At the rVV10 level, a neutral hydrogen vacancy in triclinic HInS (space group No. 2) (simulation box of 24 atoms) (remark: doubtful) shows a largest on-site spin moment of 0.889 Bohr magnetons. According to HSE12s, Ba3ScFe2O9 (space group P-3m1) has a largest on-site spin moment of 3.747 Bohr magnetons. When F2Fe (rutile, P42/mnm) is measured, the ordered moment is 4.05 μB (powder, for Fe, neutron diffraction). At the r²SCAN level, pyrite-type F2Fe shows a largest on-site spin moment of 3.621 Bohr magnetons. According to HSE06, tetragonal BaFe2O6Sr2 (space group No. 139) (remark: not the ground state) has a largest on-site spin moment of 3.977 Bohr magnetons. According to HSE06, the (100) facet of tetragonal HfO6TaV (space group No. 102) (film thickness 4.7 Å) has a largest on-site spin moment of 1.555 Bohr magnetons. According to r²SCAN+D3(BJ), the (010) facet of monoclinic Li3O4Os (space group No. 12) (film thickness 5.8 Å) (remark: not the ground state) has a largest on-site spin moment of 1.470 Bohr magnetons. At the r²SCAN level, the (110) facet of orthorhombic CoPt3 (space group No. 47) (film thickness 4.4 Å) shows a largest on-site spin moment of 2.329 Bohr magnetons. At the HSE12 level, tetragonal Ni2PtRh5 (space group No. 139) shows a largest on-site spin moment of 1.413 Bohr magnetons. According to HSE03, CrNiN2 (space group I-42d) (remark: doubtful) has a largest on-site spin moment of 1.984 Bohr magnetons. According to HSE03, 1T-S2V has a largest on-site spin moment of 1.203 Bohr magnetons. Measurements on MnS2 (pyrite, Pa-3) find an ordered moment of 5 μB (for Mn). At the HSE06 level, monoclinic MnS2 (space group No. 6) shows a largest on-site spin moment of 3.301 Bohr magnetons. At the HISS level, trigonal CrLiSe2 (space group No. 164) shows a largest on-site spin moment of 3.170 Bohr magnetons. According to HSE06+D3(BJ), a nanosheet of orthorhombic S4SnV (space group No. 31) (1-layer) has a largest on-site spin moment of 1.222 Bohr magnetons. According to GGA-PBEsol, the (001) facet of perovskite NdO3Sc (film thickness 11.1 Å) has a largest on-site spin moment of 2.891 Bohr magnetons. At the r²SCAN level, monoclinic Ba6Ni2O5S3 (space group No. 5) shows a largest on-site spin moment of 1.306 Bohr magnetons. According to HISS, a nanosheet of monoclinic CrGaSe3 (space group No. 11) (1-layer) has a largest on-site spin moment of 3.182 Bohr magnetons. At the PBEsol+SOC level, U4Te3O4 (space group I4/mmm) shows a largest on-site spin moment of 2.072 Bohr magnetons and a maximum absolute site-resolved orbital moment m_orb of 1.744 Bohr magnetons. At the EV93 level, hexagonal Gd2O3 (space group P-3m1) shows a largest on-site spin moment of 6.751 Bohr magnetons. Experimentally, Mn3N2 (I4/mmm) has an ordered moment of 3.4 μB (for Mn, 11 K, neutron powder diffraction). According to HSE06, Mn3N2 (space group I4/mmm) has a largest on-site spin moment of 3.488 Bohr magnetons. At the HISS level, Cr substituting for Cu (2-fold site) in Cu4O3 (space group I41/amd) (1 in 16) (remark: doubtful: differences from other cells or methods may come from unequal k-meshes, smearings or other settings) shows a largest on-site spin moment of 3.475 Bohr magnetons. At the LDA level, monoclinic Sb2Se4V (space group No. 12) shows a largest on-site spin moment of 2.978 Bohr magnetons. At the HSE06 level, the (11-20) surface of EuAl2Ge2 (space group P-3m1) (8.4 Å film) shows a largest on-site spin moment of 6.956 Bohr magnetons. According to PBEsol+SOC, rhombohedral C2CdFeO6 (space group No. 148) has a largest on-site spin moment of 3.592 Bohr magnetons and a maximum absolute site-resolved orbital moment m_orb of 0.391 Bohr magnetons. At the GGA-PBEsol level, the (11-20) facet of rhombohedral F6KU (space group No. 148) (film thickness 3.8 Å) shows a largest on-site spin moment of 0.837 Bohr magnetons. According to PBEsol+U+SOC, orthorhombic O7SrV3 (space group No. 59) has a largest on-site spin moment of 1.046 Bohr magnetons and a maximum absolute site-resolved orbital moment m_orb of 0.013 Bohr magnetons. At the HSEsol level, orthorhombic NbO8TiV2 (space group No. 35) shows a largest on-site spin moment of 1.480 Bohr magnetons. According to SCAN, cubic BaFeNbO6Pb (space group No. 216) has a largest on-site spin moment of 4.105 Bohr magnetons. At the LDA level, substitutional hafnium on the magnesium site (3-fold site) in hexagonal BMg3N3 (site fraction 1/18) shows a largest on-site spin moment of 0.000 Bohr magnetons. According to r²SCAN+rVV10, β-Cl3CrRb (space group No. 12) (remark: not the ground state) has a largest on-site spin moment of 3.575 Bohr magnetons. At the rev-vdW-DF2 level, a sheet of CdCl2-type CoCl2 (space group R-3m) (2 layers) shows a largest on-site spin moment of 2.482 Bohr magnetons. According to HSE06, the (110) facet of monoclinic Br4Cl2ReTl2 (space group No. 12) (film thickness 17.2 Å) (remark: not the ground state) has a largest on-site spin moment of 2.104 Bohr magnetons. At the r²SCAN level, rhombohedral BaCoF6 (space group No. 166) shows a largest on-site spin moment of 3.474 Bohr magnetons.